Computed values

Q: What does PET-MAD-S 1.6 (machine-learned potential) give for half-Heusler YPdBi [F-43m, cubic] (+3% strain along [110], no Poisson relaxation) (remark: without LO-TO splitting)?
A: The highest zone-center phonon frequency is 150 cm-1.

Q: What does AM05 give for cubic SrTiO$_3$ (-1% axial strain in the [001] direction) (remark: without LO-TO splitting)?
A: The highest zone-center phonon frequency is 549 cm-1.
Experiment gives unstrained SrTiO3 (cubic perovskite, Pm-3m) a highest zone-centre phonon of 544 cm⁻¹ (single crystal, 300 K, infrared ellipsometry).

Task: estimate the MACE-MPA-0 (machine-learned potential) result for MnCo [P-6m2, hexagonal] (remark: without LO-TO splitting).
Answer: highest zone-center phonon frequency 182 cm-1

Task: estimate the DFT-r2SCAN result for ZrNbCN [P4/mmm, tetragonal] (-1% axial strain in the [001] direction) (remark: without LO-TO splitting).
Answer: highest zone-center phonon frequency 572 cm-1